fcc Al, (110) surface plane, slab thickness = 17.0 Å by GGA-PBEsol => surface energy γ 1.20 J m⁻² [experiment: Al (fcc, Fm-3m): mean surface energy = 1.169 J/m² (polycrystal, ultrasonic measurement)]
chalcopyrite CdSiAs2 (space group I-42d) by GGA-PBEsol => C44 44.19 GPa, Poisson's ratio νH in the Hill approximation 0.293, polycrystalline longitudinal sound velocity 4.682 km s⁻¹, transverse wave speed cT in a polycrystalline solid 2.534 km s⁻¹, Debye temperature from elastic wave velocities 293.1 K
rhombohedral ordered Sc0.75Al0.25N (space group R-3m), (11-20) surface plane, slab thickness = 7.8 Å by r²SCAN => average nearest-neighbor distance 2.076 Å, geometric slab thickness excluding atomic radii 6.245 Å, separation of the closest pair of atoms 1.936 Å
trigonal ordered W0.5Mo0.5S0.5Se1.5 (space group P3m1), arsenic substituting for selenium (site 3 of 3), doped at 1 in 12, biaxially strained by -2% in the (0001) plane by PBE+D3(BJ) => cell length a 3.180 Å, length of lattice vector c 12.51 Å, average distance from the dopant site to its 3 nearest neighbors 2.547 Å, change in average atomic volume -1.306 %
monoclinic NaCrO2 (space group C2/m) by GGA-PBEsol => largest single-site spin moment (m_max) 2.682 μ_B
rhombohedral ordered Hf0.75Ti0.25N (space group R-3m) by GGA-PBE => cell length a 3.172 Å, length of lattice vector c 30.91 Å
bcc W, (110) surface plane, slab thickness = 9.0 Å by WC => electronic density of states near the Fermi level (within about 0.2 eV) 0.765 states/eV per atom
Zn2SSe (space group R3m), (11-20) surface, 7.8 Å film by HSE06@PBE => computed energy band gap 3.26 eV
orthorhombic LiMgVO4 (space group Cmcm) by CHGNet 0.3.0 (machine-learned potential) => mean atomic volume 11.2 Å³ per atom [experiment: volume = 10.80 Å³/atom (293 K, diffraction)]
tetragonal RuCoAl2 (space group P4/mmm) by GGA-PBEsol => wavenumber of the lowest-lying optical phonon at the Brillouin zone centre (negative if imaginary) 182.7 cm-1
Cu (space group Fm-3m), Mn substituting for Cu, 1 in 27 by GGA-PBEsol => substitutional energy 0.62 eV
trigonal InGaAlP3 (space group P3m1) by PET-MAD-S 1.6 (machine-learned potential) => heat of formation -0.51 eV/atom
w-AlN, (11-20) surface plane, slab thickness = 4.7 Å by HSE06@PBE => E_vac − E_CBM 2.96 eV [experiment: AlN (P63mc): electron affinity = 1.9 eV]
monoclinic ordered Na0.5Li0.5S (space group C2/m) by GGA-PBEsol => polycrystalline shear modulus in the Voigt-Reuss-Hill approximation 20.31 GPa, VRH Young's modulus 49.88 GPa, Poisson's ratio νH in the Hill approximation 0.228, polycrystalline longitudinal sound velocity 5.196 km s⁻¹, transverse wave speed cT in a polycrystalline solid 3.084 km s⁻¹
trigonal Te (space group P3121), (0001) surface, 4.0 Å film by r²SCAN => surface energy γ 0.38 J m⁻²
monoclinic ordered Hf0.5Zr0.5SSe (space group Cm), freestanding sheet, layer count 2 by optB88-vdW (remark: doubtful) => ionisation energy 6.03 eV
orthorhombic TiPtSi2 (space group Pmn2_1), (100) surface plane, slab thickness = 8.1 Å by PET-OMat-S (machine-learned potential) => surface energy γ 1.13 J m⁻²
monoclinic ordered Sc0.625In0.375N (space group Cm), cadmium substituting for indium (site 1 of 3), 1 of 6 replaced by TPSS => computed maximum gap around the Fermi energy 1.071 eV, computed occupied-unoccupied gap 0.000 eV
tetragonal ordered AlAs0.4Sb0.6 (space group I-4m2) by LAK (remark: doubtful: it includes the strain energy of another functional's geometry) => heat of formation -0.33 eV/atom
monoclinic ordered Sc0.6Al0.4N (space group C2/m) by MACE-MPA-0 (machine-learned potential) (remark: without LO-TO splitting) => highest-frequency Γ mode without LO–TO splitting 639 cm-1
Ruddlesden-Popper Ba2ZrO4 by rigid-ion Morse (force field) => mean atomic volume 17.0 Å³ per atom [experiment: volume = 17.16 Å³/atom (diffraction)]
hexagonal MnPdGe (space group P-62m), (10-10) surface plane, slab thickness = 4.1 Å by GGA-PBEsol => electronic density of states near the Fermi level (within about 0.2 eV) 0.568 states/eV per atom, electron spin polarization in an energy window around EF -33.42 %, largest single-site spin moment (m_max) 3.755 μ_B
MoSeTe, neutral tellurium vacancy (site 2 of 2) in a sheet, supercell of 36 atoms by r²SCAN (remark: doubtful) => ionisation energy 5.11 eV
In3AlN4 (space group P3m1) by PET-MAD-S 1.6 (machine-learned potential) => mean atomic volume 14.2 Å³ per atom
monoclinic ordered Hf0.5Zr0.5SnS4 (space group Pm), freestanding sheet, layer count 2 by r²SCAN+D3(BJ) => ionisation energy 6.95 eV
orthorhombic ZrTiNbN3 (space group Imm2), (010) surface plane, slab thickness = 6.6 Å by r²SCAN => surface energy γ 1.48 J m⁻²
matlockite-type PbFBr, freestanding sheet, layer count 2 by rev-vdW-DF2 => average nearest-neighbor distance 2.760 Å, distance between the outermost atomic planes 13.51 Å, average interlayer spacing 7.879 Å
wurtzite AlAs (space group P63mc), Sn substituting for As, 1 in 18 by LDA => computed maximum gap around the Fermi energy 1.251 eV, computed occupied-unoccupied gap 0.000 eV [experiment: undoped AlAs (F-43m): band gap = 2.16 eV]
cubic Ge3N4 (space group I-43d), neutral germanium vacancy, N-rich limit, 28-atom supercell by revPBE+D3(BJ) (remark: doubtful: it includes the strain energy of another functional's geometry) => formation enthalpy 7.68 eV
hexagonal diamond Si by HSE => computed energy band gap 0.97 eV [experiment: band gap = 1.2 eV (4-layer polytype, optical transmission)]
gamma-MoC, (11-20) surface plane, slab thickness = 8.8 Å by GGA-PBE => average nearest-neighbor distance 2.129 Å, geometric slab thickness excluding atomic radii 7.110 Å, separation of the closest pair of atoms 2.031 Å
Sb2Se2Te (space group R3m) by PET-OMAD-S+D3(BJ) (machine-learned potential) => heat of formation -0.22 eV/atom